Calculated properties

Formula	Symmetry	System	lab value	Method	Remark	Result
Ni3Fe	R-3m	at 6 GPa	Ni3Fe (Cu3Au type, Pm-3m) at ambient pressure: saturation moment per atom = 1.2 μB (ordered, approximate)	WC	-	magnetization M 1.08 μ_B/atom
GaAlAs2	P3m1	-	-	MACE-MPA-0 (machine-learned potential)	-	mean atomic volume 23.6 Å^3/atom
BaSrHf2O6	P4/mmm	-	-	GLLB-SC	-	electron effective mass 0.56 m0
InGaN2	P3m1	P = 3 GPa	-	PET-OMAD-S (machine-learned potential)	-	lowest optical-branch frequency at the BZ center (negative for an imaginary mode) 99.18 cm^-1
TaTiS2Se2	P-6m2	-	-	PET-OMat-S (machine-learned potential)	doubtful: it includes the strain energy of another functional's geometry	formation energy per atom -0.99 eV per atom
NbWMo2	Fm-3m	-	-	DFT (PBEsol)	-	density of states within about 0.2 eV of the Fermi energy 0.477 states/eV per atom; average Fermi velocity 7.306 10⁵ m/s; G_H 121.0 GPa; Hill-averaged Young's modulus 315.7 GPa; elastic stiffness constant C11 481.2 GPa; elastic stiffness constant C12 163.8 GPa
WMoS4	P-3m1	biaxial ε_∥ = +1%, (0001) plane	-	r2SCAN+D3(BJ)+SOC	-	mean atomic volume 18.2 Å^3/atom
Fe13Mn3	P4/mmm	biaxial ε_∥ = +0.75%, (001) plane	-	DFT (PBEsol)	-	unit-cell parameter a 5.619 angstrom; lattice constant c 5.486 angstrom; ρ 8.539 g cm⁻³; average nearest-neighbour interatomic distance 2.410 angstrom; minimum distance from Fe to its nearest neighbors 2.407 angstrom; maximum first-shell Fe–neighbour separation r_max 2.421 angstrom
NaSbBr2Cl2	Pm	biaxial ε_∥ = +3%, (100) plane	-	vdW-DF-cx	-	calculated E_gap 1.59 eV
TaNbC	P3m1	-	-	DFT (r2SCAN)	doubtful: it includes the strain energy of another functional's geometry	formation energy per atom -0.68 eV per atom
Cd5ZnS3Se3	P3m1	-	-	DFT (r2SCAN)	-	mean atomic volume 26.0 Å^3/atom
MgLa2O4	I4/mmm	+0.8% biaxial strain in the (001) plane	-	DFT (r2SCAN)	-	strain energy per atom 1.195 meV per atom; ⟨σ_∥⟩ (tension positive) 1.948 GPa
Pt2PdNiSi4	Pm	-	-	MACE-MPA-0 (machine-learned potential)	-	mean atomic volume 14.4 Å^3/atom
HfFe6Si6	P6/mmm	-	-	DFT (PBE)	not the ground state	formation energy per atom -0.47 eV per atom
hexagonal chromium disilicide	-	(0001) biaxial strain, ε_∥ = -2.25%, ε_⊥ = 0	-	DFT (LDA)	-	lowest optical-branch frequency at the BZ center (negative for an imaginary mode) 217.5 cm^-1
Al2AsSb	P-4m2	using the Ga2AsSb cell parameters	-	PBEsol+D3(BJ)+SOC	-	G_H 33.46 GPa; Hill-averaged Young's modulus 86.68 GPa; elastic stiffness constant C11 122.9 GPa; elastic stiffness constant C12 33.66 GPa; elastic stiffness constant C13 55.64 GPa
gamma-silicon nitride	-	-	bulk modulus = 308 GPa (cubic spinel (gamma), powder, quoted from earlier experiment)	PET-OMAD-S (machine-learned potential)	-	bulk modulus B_0 312 GPa
CdZnTe2	P3m1	-	-	Stillinger-Weber (force field)	-	elastic stiffness constant C44 16.63 GPa; Hill-averaged Poisson ratio 0.315; polycrystalline longitudinal sound velocity 3.614 km/s; aggregate shear-wave velocity V_S 1.877 km/s; Debye temperature from elastic wave velocities 199.0 K
NbTaZr2Si4	Pmmm	-	-	DFT (PBEsol)	-	formation energy per atom -0.49 eV per atom
Ca5OSe4	I4/mmm	P = 4 GPa	-	optB88-vdW	-	calculated min. direct gap 1.851 eV
W5GeSi9	Fmm2	-1% biaxial strain in the (001) plane	-	DFT (PBE)	-	maximum first-shell Si–neighbour separation r_max 2.680 angstrom; ε_⊥ (normal to the (001) plane) 0.380 %
BNbC2	P63mc	using the BVC2 cell parameters	-	DFT (PBEsol)	-	calculated E_gap 0.00 eV
rocksalt yttrium monoselenide	Fm-3m	biaxial ε_∥ = +1.2%, (001) plane	-	MACE-MPA-0 (machine-learned potential)	without LO-TO splitting	highest phonon wavenumber at q = 0 (without LO–TO splitting) 173 cm^-1
nickel dioxide (NiO2)	-	2D sheet	-	PET-MAD-S 1.6 (machine-learned potential)	-	lowest optical-branch frequency at the BZ center (negative for an imaginary mode) 522.4 cm^-1